Calculated properties

HISS run on FeIn3 in P42/mnm, on the lattice of RuIn3 finished: computed energy gap = 0.0 eV
PET-OMat-S (machine-learned potential) run on Al6ZnCuLa2 in P4mm, no. 99 finished: bulk modulus B_0 = 76 GPa
optB88-vdW run on LaAuS3 in P21/m finished: computed energy gap = 0.6 eV
GGA-PBEsol run on Ir2RuW in Ama2, no. 40 finished: E_form = -0.3 eV/atom
r²SCAN run on SnCGeSi5 in Pmm2, no. 25, +4.5% shear strain between [001] and [010] (remark: without LO-TO splitting) finished: top zone-centre optical mode = 677 cm^-1
GGA-PBEsol run on Zn6TiMg2 in P6/mmm, no. 191 (remark: without LO-TO splitting) finished: top zone-centre optical mode = 230 cm^-1
GGA-PBEsol run on Pd2ZrYSb2 in P-3m1, no. 164 finished: computed energy gap = 0.0 eV
HSE run on Ni2SrSi in Pmmn, no. 59 finished: mean density of states in a window of roughly ±0.2 eV centred on E_F = 0.256 states/eV per atom
GAM run on Ag2Pd3Mg in P-3m1, no. 164 (remark: without LO-TO splitting) finished: top zone-centre optical mode = 238 cm^-1
mBJ run on NaSr2LaSe4 in P2/m finished: conduction-band effective mass = 0.93 m₀
r²SCAN run on AuNbTa in P4/nmm, no. 129 finished: intrinsic resistivity at 300 K = 23 μΩ·cm
GAM run on BaSr2NiS3O in C2/c (remark: doubtful: it includes the strain energy of another functional's geometry) finished: E_form = -1.3 eV/atom
HSE run on Al4Sr6As5P3 in P1, no. 1 (remark: doubtful: it includes the strain energy of another functional's geometry) finished: excess enthalpy over a mechanical mixture of C2/c Sr3Al2P4 and C2/c Sr3Al2As4 = -1.178 meV/atom
HSE06+D3(BJ) run on In2Se5S in P1, no. 1, -1% uniaxial strain along [001] finished: computed lowest direct bandgap = 1.502 eV, energy difference ΔE with respect to the unstrained lattice = 0.246 meV/atom, uniaxial stress σ (positive in tension) = -0.308 GPa
GGA-PBEsol run on AlNiCoTi in Pmmm, no. 47 finished: bulk modulus B_0 = 186 GPa
r2SCAN+rVV10 run on Sn2SSe2Te in P3m1, no. 156 finished: cell volume per atom = 27 Å^3/atom
r²SCAN run on Zr8Ni3Ge in P422, on the lattice of Zr8Si3Ge finished: wavenumber of the lowest-lying optical phonon at the Brillouin zone centre (negative if imaginary) = 61.55 cm^-1
r2SCAN+SOC run on HgBa2 in I4/mmm, no. 139 finished: mean density of states in a window of roughly ±0.2 eV centred on E_F = 0.951 states/eV per atom, average electron speed at the Fermi level = 4.148 10⁵ m/s
HSE run on ZnAg2SiO4 in Pc, no. 7 finished: a-axis lattice constant = 5.468 Å, b = 5.537 Å, c lattice constant = 8.811 Å, ρ = 5.874 g/cm^3, average nearest-neighbor distance ⟨d_NN⟩ = 1.854 Å, cell angle beta (conventional cell) = 127.7 deg [experimental value: a = 5.42 Å (powder X-ray diffraction, on the paper's own axes)]
HISS run on V2TaSiC4 in P3m1, no. 156, +2% biaxial strain in the (10-10) plane, other dimensions held finished: computed energy gap = 0.0 eV
r²SCAN run on PtIrMoW in Pmmm, no. 47 finished: E_form = -0.3 eV/atom
LC-ωPBE run on CdSrH2O2F2 in Pm, no. 6, on the lattice of CaCdH2O2F2 finished: computed lowest direct bandgap = 10.82 eV
PET-OMAD-S (machine-learned potential) run on YRuAl in P-6m2 finished: elastic stiffness constant C44 = 45.61 GPa, ν_H = 0.343, polycrystalline longitudinal sound velocity = 4.955 km s⁻¹, S-wave velocity of the polycrystalline material = 2.425 km s⁻¹, θ_D from elastic constants = 303.2 K
PET-MAD-S 1.6+D3(BJ) (machine-learned potential) run on In5NP2As2 in R3m, at 4 GPa finished: wavenumber of the lowest-lying optical phonon at the Brillouin zone centre (negative if imaginary) = 28.04 cm^-1
GGA-PBEsol run on K2SBr6 in Fm-3m, no. 225 (remark: without LO-TO splitting) finished: top zone-centre optical mode = 315 cm^-1
rVV10 run on ZrIn2F6 in P-3m1, no. 164, -1.2% biaxial strain in the (0001) plane finished: wavenumber of the lowest-lying optical phonon at the Brillouin zone centre (negative if imaginary) = 34.33 cm^-1
SCAN0 run on ZrLiRbF6 in P312, no. 149 finished: computed lowest direct bandgap = 10.66 eV
SevenNet-0 (machine-learned potential) run on AlHf4 in I4/m, no. 87 finished: elastic stiffness constant C44 = 13.11 GPa, ν_H = 0.454, polycrystalline longitudinal sound velocity = 3.231 km s⁻¹, S-wave velocity of the polycrystalline material = 0.942 km s⁻¹, θ_D from elastic constants = 116.0 K
r²SCAN run on VW3 in Fm-3m, no. 225 finished: ρ = 16.44 g/cm^3, average nearest-neighbor distance ⟨d_NN⟩ = 2.704 Å, a-axis lattice constant = 6.244 Å, mean bond length between the V site and its 8 nearest neighbours = 2.704 Å
GGA-PBEsol run on Fe2Sr2OS2Br2 in I4/mmm, no. 139 finished: bulk modulus B_0 = 64 GPa
r2SCAN+rVV10 run on SnLiIn in F-43m, no. 216 finished: mean density of states in a window of roughly ±0.2 eV centred on E_F = 0.408 states/eV per atom, average electron speed at the Fermi level = 11.52 10⁵ m/s
optB86b-vdW run on PdAu2In in I-4m2 finished: cell volume per atom = 18 Å^3/atom